First-principles data

## HfSi5Ge6 (space group Cm)
PBE results
remark: doubtful: the gap is so narrow that the bands may be crossed or inverted
computed bandgap: 0.13 eV

## As3 Cd1 Cs1 O6 (space group R3)
LDA results
computed bandgap: 2.42 eV

## wurtzite copper monoiodide, +3% uniaxial strain along [0001]
MS2 results
computed bandgap: 1.37 eV
lab value: unstrained CuI (F-43m): band gap = 3.0 eV (approximate)

## As1 I1 Mo1 (space group P-6m2), at 1.5 GPa
rev-vdW-DF2 results
computed bandgap: 0.00 eV

## Zr2InS3 (space group P-3m1), at 0.5 GPa
LDA results
computed bandgap: 0.00 eV

## AlSb (space group F-43m), +3% biaxial strain in the (001) plane, other dimensions held
PBE results
computed bandgap: 1.07 eV
lab value: unstrained AlSb (zincblende, F-43m): band gap = 1.6 eV (0 K)

## InTe (space group P63/mmc), +0.8% uniaxial strain along [11-20]
HSE06@PBE results
computed bandgap: 0.66 eV
lab value: InTe (P63/mmc): band gap = 2.1 eV (film, 1 layer, scanning tunnelling spectroscopy)

## ordered CuCd0.5Zn0.5O2 (space group P4/mmm)
HSEsol results
computed bandgap: 0.00 eV

## ordered Hf0.5Zr0.5SiO4 (space group I-4m2), -1.2% uniaxial strain along [100]
HSE06@PBE results
computed bandgap: 6.87 eV

## YGaAl2N4 (space group P-42m)
GW (G₀W₀@PBE) results
computed bandgap: 2.96 eV

## Au1 Sc1 Si1 (space group P-6m2), -1.5% biaxial strain in the (0001) plane
SCAN results
computed bandgap: 0.00 eV

## Mg1 O2 Sn1 (space group Imma), -3.6% uniaxial strain along [010], other dimensions held
PBE+D3(BJ) results
computed bandgap: 1.45 eV